Simulation summary

HSE06 hybrid DFT run on calcite-type VBO3 [R-3c] finished: computed least direct gap = 2.90 eV
HSE06 hybrid DFT run on Ba2CaSeO6 [Fm-3m] finished: computed least direct gap = 4.26 eV
HSE06 hybrid DFT run on AgCuCdSiTe4 [I-4] finished: computed least direct gap = 1.17 eV, computed band gap with spin-orbit coupling = 0.94 eV
r2SCAN meta-GGA run on Co4SnS8 [F-43m] finished: computed least direct gap = 0.88 eV
HSE06 hybrid DFT run on K3YF6 [P21/c] finished: computed least direct gap = 8.84 eV, computed band gap with spin-orbit coupling = 8.74 eV
r2SCAN+U run on Cu₉P₈O₃₂ [P-1, No. 2] finished: computed least direct gap = 0.30 eV
HSE06 hybrid DFT run on Al₂Ca₅Si₃O₁₄ [C2/c, No. 15] finished: computed least direct gap = 6.59 eV
r2SCANh run on lutetium indium oxide (LuInO₃) [Ibca, No. 73] finished: computed least direct gap = 3.48 eV, computed band gap with spin-orbit coupling = 3.40 eV, density = 8.333 g/cm³, energy above competing phases = 28 meV/atom; vs lab value: LuInO3 (P63cm): density 8.3 g/cm³
HSE06 hybrid DFT run on NaCl-type thallium monoiodide finished: computed least direct gap = 2.75 eV; vs lab value: TlI (Cmcm): band gap 2.8 eV
HSE06 hybrid DFT run on In₂MgGeN₄ [Pc, No. 7] finished: computed least direct gap = 2.12 eV
HSE06 hybrid DFT run on RbDy2Ag3Te5 [Cmcm] (remark: 4f levels left out) finished: computed least direct gap = 1.71 eV
HSE06 hybrid DFT run on half-Heusler zirconium nickel stannide finished: computed least direct gap = 1.23 eV; vs lab value: smallest direct gap 1.0 eV (half-Heusler, single crystal, optical reflectivity with Kramers-Kronig analysis)
HSE06 hybrid DFT run on orthorhombic bismuth metasilicate [Cmc2₁, No. 36] finished: computed least direct gap = 4.02 eV, computed band gap with spin-orbit coupling = 3.65 eV
r2SCAN+U run on calcium cobalt ruthenium oxide (Ca₆Co₃RuO₁₂) [R32, No. 155] finished: computed least direct gap = 0.68 eV, computed band gap with spin-orbit coupling = 0.65 eV
HSE06 hybrid DFT run on KLi₂O₃H₃ [P2₁/m, No. 11] finished: computed least direct gap = 6.62 eV
HSE06 hybrid DFT run on Bi₆TiO₁₆P₂ [C2, No. 5] finished: computed least direct gap = 4.18 eV, density = 7.66 g/cm³, energy above competing phases = -12 meV/atom